[r2SCAN+D3(BJ)-ATM] ordered AuIn0.5Ga0.5O2 [C2/m]: volume = 13 Å³/atom
[PBE] Ni2Cu3 [C2/m], +2.4% biaxial strain in the (001) plane: longest distance from Cu to its first shell of neighbours = 2.600 Å, strain normal to the (001) plane = -2.629 %
[TPSS] LuH3O3 [P6_3], under biaxial strain of +3% in the (11-20) plane (remark: doubtful: the cell may not be fully relaxed): volume = 8 Å³/atom
[PBEsol+SOC] white tin (elemental tin), under biaxial strain of +2% in the (001) plane: density of states within about 0.2 eV of the Fermi level = 0.526 states/eV per atom, mean Fermi velocity = 11.83 10⁵ m/s
[PBEsol] SnGe [F-43m]: formation energy = 0.0 eV/atom
[PET-OMat-S (machine-learned potential)] ordered Sn0.125Ge0.125Si0.75O2 [C2], under biaxial strain of -1% in the (010) plane: energy relative to the unstrained cell = 0.404 meV/atom, mean in-plane stress, positive in tension = -0.412 GPa
[PBEsol] CdZn3SO3 [Pm], +1.5% (001) biaxial strain, out-of-plane dimension fixed: lowest optical phonon at the zone centre (negative if imaginary) = 45.00 cm⁻¹
[rev-vdW-DF2] iron monoselenide (FeSe) [P6_3mc]: density of states within about 0.2 eV of the Fermi level = 0.791 states/eV per atom, mean Fermi velocity = 2.651 10⁵ m/s, spin polarisation near the Fermi level = -24.80 %, largest spin moment on one atom = 1.301 μB, Drude plasma energy (mean over directions) = 3.402 eV, Drude plasma energy (in the basal plane) = 3.690 eV [measured: FeSe (P4/nmm): plasma energy = 1.36 eV (roughly, in the basal plane, from two Drude terms together, at 8 and 300 K, by infrared and optical reflectance, on a film)]
[rSCAN] Mg6SnP [Amm2] (remark: doubtful): density of states within about 0.2 eV of the Fermi level = 0.341 states/eV per atom
[MACE-MPA-0 (machine-learned potential)] Mg5HgO6 [Cmmm]: formation energy = -2.3 eV/atom
[r2SCAN+D3(BJ)] TiSnS4 [Cm], under biaxial strain of -2% in the (100) plane: energy relative to the unstrained cell = 9.518 meV/atom, mean in-plane stress, positive in tension = -3.528 GPa
[PBEsol] WZ aluminium arsenide: shear modulus (Hill average) = 37.86 GPa, Young's modulus (Hill average) = 96.70 GPa, elastic constant C11 = 128.1 GPa, elastic constant C12 = 50.61 GPa, elastic constant C13 = 36.69 GPa [measured: AlAs (F-43m): shear modulus = 44 GPa, Young's modulus = 116 GPa]
[optB88-vdW] W4SeTe7 [Pm] (remark: doubtful: it includes the strain energy of another functional's geometry): formation energy = -0.1 eV/atom
[PBEsol] MnCoB2 [Pmn2_1], under uniaxial strain of -1% in the [100] direction: density of states within about 0.2 eV of the Fermi level = 0.527 states/eV per atom, spin polarisation near the Fermi level = -43.25 %, largest spin moment on one atom = 1.656 μB, energy relative to the unstrained cell = 0.928 meV/atom, uniaxial stress, positive in tension = -3.671 GPa
[PBEsol] CoMo2 [Fmmm]: density = 10.30 g/cm³, mean distance to the nearest neighbour = 2.529 Å, lattice constant a = 3.528 Å, lattice constant b = 3.882 Å, lattice constant c = 11.81 Å, mean distance from the Co site to its 8 nearest neighbours = 2.576 Å
[PET-MAD-S 1.6 (machine-learned potential)] W2SeO9 [P4/mmm]: lowest optical phonon at the zone centre (negative if imaginary) = -263.5 cm⁻¹
[PBE] ZrGeSi2O8 [Pm]: formation energy = -2.4 eV/atom
[PBE] ordered In0.5Al1.5O3 [Cm]: volume = 11 Å³/atom
[PBEsol] ordered Cd0.5Zn0.5Se [R3m]: volume = 25 Å³/atom
[PBE] δ3-molybdenum mononitride: density of states within about 0.4 eV of the Fermi level = 0.409 states/eV per atom
[LDA] HfPdGe2Si2 [C2], at 5 GPa: density of states within about 0.2 eV of the Fermi level = 0.496 states/eV per atom
[r²SCAN] Zr3Te2S [R32], under biaxial strain of +1.6% in the (0001) plane: energy relative to the unstrained cell = 5.662 meV/atom, mean in-plane stress, positive in tension = 2.500 GPa
[r²SCAN] zinc-blende indium mononitride, under biaxial strain of -1.5% in the (001) plane: volume = 15 Å³/atom [measured: unstrained InN (P63mc): volume = 15.39 Å³/atom (diffraction)]
[PET-OMAD-S (machine-learned potential)] Zr2Tl3Al3 [P-4m2] (remark: without LO-TO splitting): highest zone-center phonon = 244 cm-1
[revPBE] LuScCl6 [R3]: hole mass (harmonic mean over directions) = 1.496 m_e
[PBEsol] ordered Hf0.75Zr0.25Se2 [Amm2], under biaxial strain of -0.5% in the (001) plane: lattice constant a = 4.548 Å, lattice constant b = 9.072 Å, lattice constant c = 13.31 Å, density = 7.613 g/cm³, mean distance to the nearest neighbour = 2.645 Å, shortest distance from Se to its first shell of neighbours = 2.638 Å
[PBEsol] Hf2TiO6 [P-3m1]: calculated band gap = 1.9 eV
[PBE] LiAgO [F-43m] (remark: without LO-TO splitting): highest zone-center phonon = 237 cm-1
[PBEsol] HfCoNiSi2 [P4/nmm]: volume = 13 Å³/atom
[LDA] ordered Mg0.2Hg0.2Zn0.6S [R3m]: electron effective mass = 0.15 m_e
[revTPSS] Ta2NbSi6 [C222], under biaxial strain of +1.6% in the (100) plane: density of states within about 0.2 eV of the Fermi level = 0.392 states/eV per atom, energy relative to the unstrained cell = 11.01 meV/atom, mean in-plane stress, positive in tension = 7.436 GPa
[LDA] InBN2 [P-4m2], under uniaxial strain of +1.5% in the [110] direction: calculated band gap = 0.9 eV